Simulation summary

- silver tantalate (space group Pm-3m): LDA mean atomic volume 12 Å3/atom; vs measured: AgTaO3 (R3c): volume = 12.10 Å³/atom (diffraction)
- MgCd2Te3 (space group Cm), on the lattice of MgZn2Te3: r2SCAN Debye temperature (elastic) 139.5 K